DFT results

[DFT (LDA)] Co7 Mo3 Nb3 (R3m, rhombohedral), +2% uniaxial strain along [0001], other dimensions held: ⟨dNN⟩ = 2.463 angstrom, shortest Mo–neighbor distance in the first coordination shell = 2.455 angstrom, maximum first-shell bond length around molybdenum = 3.005 angstrom
[DFT-PBE] Al4P2AsSb (Cm), +1.5% uniaxial strain along [010]: lattice parameter along the a axis = 13.46 angstrom, unit cell dimension b = 4.119 angstrom, length of lattice vector c = 6.993 angstrom, D_calc = 3.193 g/cm³, ⟨dNN⟩ = 2.438 angstrom, shortest Sb–neighbor distance in the first coordination shell = 2.610 angstrom
[PBE+D3(BJ)-ATM] rutile titanium(IV) oxide, -1.6% uniaxial strain along [001]: hole effective mass mh* harmonically averaged over directions = 4.469 m0, elastic strain energy = 3.304 meV per atom, stress along the uniaxial loading direction (positive for tension) = -6.349 GPa [measured: unstrained TiO2 (anatase, I41/amd): hole mass 0.8 m_e (298 K)]
[PBE0] O6 Si2 Ti1 (C222, orthorhombic): computed energy gap = 6.8 eV
[MACE-MPA-0 (machine-learned potential)] O6 Pb2 Sn1 Zr1 (R3m, rhombohedral), -0.8% biaxial strain in the (0001) plane: cell volume per atom = 15 A^3/atom
[DFT-PBE] ScHfH4 (R-3m): ΔEf = -0.6 eV/atom
[DFT-PBEsol] L12 Pt3Ga (Pm-3m): cell volume per atom = 15 A^3/atom [measured: Pt3Ga (P4/mbm): volume 14.76 Å³/atom (diffraction)]
[DFT-PBE] Al4 C2 Si1 (R3m, rhombohedral): cell volume per atom = 14 A^3/atom
[DFT-r2SCAN] NaBiTi2O6 (P4mm), +1.5% biaxial strain in the (001) plane: computed lowest direct bandgap = 2.796 eV [measured: unstrained Bi0.5Na0.5TiO3 (rhombohedral perovskite, R3c): band gap 3.07 eV (powder, UV-vis absorption)]
[DFT-PBEsol] C2 Si1 V1 (P3m1, trigonal), spins ferromagnetic (remark: doubtful: it includes the strain energy of another functional's geometry): ΔEf = 0.1 eV/atom
[DFT-PBE] C1 N1 Nb2 (C2/m, monoclinic): shortest N–neighbor distance in the first coordination shell = 2.217 angstrom, maximum first-shell bond length around nitrogen = 2.291 angstrom
[HSE06@PBE] CaAl2HfO6 (Imm2), at 12 GPa: computed energy gap = 6.1 eV
[WC] gold: N(E) within ~0.2 eV of EF = 0.285 states/eV per atom, average electron speed at the Fermi level = 13.32 10⁵ m/s
[DFT-PBEsol] Ge3 Si2 Sn1 (I-4m2, tetragonal): Hill-averaged shear modulus GH = 46.46 GPa, aggregate Young's modulus Y (VRH) = 114.2 GPa, elastic tensor component C11 = 140.1 GPa, elastic tensor component C12 = 22.74 GPa, elastic tensor component C13 = 47.23 GPa, elastic tensor component C33 = 116.7 GPa
[DFT-PBEsol] Fe1 Mn2 Pd3 (Pmmm, orthorhombic) (remark: not the ground state; doubtful): magnetization M = 2.0 Bohr magnetons per atom
[DFT-PBEsol] CSiO4 (I41md): wavenumber of the lowest-lying optical phonon at the Brillouin zone centre (negative if imaginary) = 173.0 cm^-1, mean clamped-ion dielectric constant = 3.067, mean long-wavelength refractive index = 1.751, linear birefringence (e-ray index minus o-ray index) = -0.079
[GLLB-SC] O4 Pb1 Sn3 (Cm, monoclinic): hole effective mass mh* harmonically averaged over directions = 1.885 m0
[MACE-MPA-0 (machine-learned potential)] β-tritin tetranitride (P63/m, hexagonal), +0.75% uniaxial strain along [11-20]: elastic strain energy = 0.324 meV per atom, stress along the uniaxial loading direction (positive for tension) = 0.803 GPa
[DFT-PBEsol] ordered GaTe0.5S0.5 (R-3m, rhombohedral) (remark: doubtful: it includes the strain energy of another functional's geometry): ΔEf = -0.3 eV/atom
[DFT-PBEsol] Ba2ScNbO6 (P4/mmm): ΔEf = -3.2 eV/atom
[DFT-PBE] matlockite (PbFCl) (P4/nmm), -1.5% biaxial strain in the (001) plane: strain along the (001) plane normal = 2.301 %
[MACE-MPA-0 (machine-learned potential)] Hf4Zr3N7 (R-3m), +0.5% uniaxial strain along [0001]: elastic strain energy = 0.248 meV per atom, stress along the uniaxial loading direction (positive for tension) = 1.324 GPa
[PET-OMAD-S (machine-learned potential)] NbTiN (Pmn21): ΔEf = -1.3 eV/atom
[DFT-PBEsol] Co1 Fe1 Pt1 (Imm2, orthorhombic), -1% uniaxial strain along [010]: cell volume per atom = 12 A^3/atom
[DFT-r2SCAN] Ag2 Cr1 Ta2 (Fmmm, orthorhombic), at 7.5 GPa: magnetization M = 0.8 Bohr magnetons per atom
[DFT-r2SCAN] Ti2Pt2GeSi (Pmn21), +1% uniaxial strain along [010]: elastic strain energy = 0.811 meV per atom, stress along the uniaxial loading direction (positive for tension) = 1.867 GPa
[DFT-r2SCAN] Hf1 O5 W1 (I4mm, tetragonal) (remark: doubtful: it includes the strain energy of another functional's geometry): ΔEf = -2.8 eV/atom
[DFT-PBE] Si2AsP, sheet: lattice parameter along the a axis = 3.611 angstrom, unit cell dimension b = 20.93 angstrom, ⟨dNN⟩ = 2.313 angstrom, distance between the outermost atomic planes = 4.792 angstrom, shortest Si–neighbor distance in the first coordination shell = 2.270 angstrom, maximum first-shell bond length around silicon = 2.435 angstrom
[PBE+D4] indium gallium zinc oxide (R3m, rhombohedral), -0.75% biaxial strain in the (0001) plane: computed lowest direct bandgap = 1.083 eV [measured: unstrained InGaZnO4 (R-3m): band gap 3.5 eV (single crystal)]
[PET-OMat-S (machine-learned potential)] Mn5 Sn2 Ti1 (Amm2, orthorhombic): Hill-averaged shear modulus GH = 48.81 GPa, aggregate Young's modulus Y (VRH) = 117.2 GPa
[DFT-PBEsol] Mn2SSe (C2/m), +1.6% uniaxial strain along [001], other dimensions held: ⟨dNN⟩ = 2.551 angstrom, shortest S–neighbor distance in the first coordination shell = 2.517 angstrom, maximum first-shell bond length around sulfur = 2.574 angstrom
[HSEsol] ordered Ga1.5Al0.5O3 (R3, rhombohedral): computed energy gap = 4.7 eV [measured: Ga1.5Al0.5O3 (alloy, monoclinic beta, C2/m): band gap 5.15 eV (film, XPS energy loss onset)]